Compound & Symmetry & Case & Functional & Result & experimental value \\
\hline
AgCuO$_2$ & C2/m, monoclinic & double counting: fixed, bands: r2scan, kelvin: 600 & r2SCAN+DMFT at 600 K with a fixed double counting & spectral weight on magnetic ions normalised to the total at the poorer edge of the DMFT energy gap, assigned 0 if there is no gap or a broad band sets it 0.00 % & - \\
CaN$_2$Sn & I$\bar{4}$2d, tetragonal & - & HSE06 & calculated bandgap energy 2.31 eV & CaN2Sn (R-3m): band gap 2.3 eV (UV-vis diffuse reflectance) \\